r2SCAN meta-GGA gives YTiN2 (space group P1) a mean atomic volume of 12.3 A^3/atom.
r2SCANh gives Sr2RuH6 (space group Fm-3m) a computed smallest direct gap of 3.45 eV, a mass per unit volume of 4.30 g cm⁻³ and an energy above the lowest-energy combination of other phases of -297 meV per atom. In the lab, it shows a density of 4.25 g/cm³ (fluorite-type metal lattice).
r2SCAN meta-GGA predicts that LaHfO (space group P3) has a mean atomic volume of 19.3 A^3/atom.
r2SCAN+U+rVV10 predicts that WSeF2 (space group Pccn) has a heat of formation of -1.69 eV/atom.
r2SCAN+rVV10 gives the (100) surface of La3AlO (space group Pm-3m) a surface energy σ of 1.05 J/m^2.
r2SCAN+rVV10 gives MnSnS2 (space group Pmn2_1) a heat of formation of -0.80 eV/atom.
r2SCAN meta-GGA predicts that Zn3MoO6 (space group P3) has a mean atomic volume of 17.4 A^3/atom.
r2SCAN+rVV10 predicts that Ti2Ni3Bi3 (space group C2/m) has a mass per unit volume of 9.58 g cm⁻³, an energy above the lowest-energy combination of other phases of 75 meV per atom, an atomisation energy per atom of 4.26 eV/atom and a DOS at the Fermi level of 0.54 per eV per atom.
r2SCAN+DMFT at 600 K with a fixed double counting predicts that TiFeGe (space group P-62m) (double counting: fixed, bands: r2scan, kelvin: 600) has a magnetic-ion contribution to the states at the poorer edge of the DMFT gap (0 if there is no gap or a wide band sets it) of 0.00 %.
r2SCAN meta-GGA gives rocksalt calcium telluride a computed E_g of 1.96 eV. Experimentally, it has an optical gap of 4.1 eV.
r2SCAN meta-GGA predicts that InOsO4 (space group P2_1/c) has a stabilization energy of the best altermagnetic state over the best non-altermagnetic state of -2.1 meV per magnetic atom.
r2SCAN+rVV10 predicts that CsBa3PbBi (space group Pmc2_1) has a K_0 of 17 GPa.
r2SCAN+rVV10 gives Rb2PdCr2Te4 (space group Pm) a heat of formation of -0.66 eV/atom.
r2SCAN+rVV10 predicts that La2SnO4 (space group I4/mmm) has a mass per unit volume of 6.77 g cm⁻³, an energy above the lowest-energy combination of other phases of 283 meV per atom, an atomisation energy per atom of 6.18 eV/atom and a DOS at the Fermi level of 0.28 per eV per atom.
r2SCAN meta-GGA predicts that Bi4O7 (space group Cmcm) has a mean atomic volume of 15.0 A^3/atom. In experiments on Bi4O7 (P-1), the volume is 15.47 Å³/atom (diffraction).
r2SCAN+rVV10 predicts that PtGaTaTe5 (space group C2/m) has a heat of formation of -0.38 eV/atom.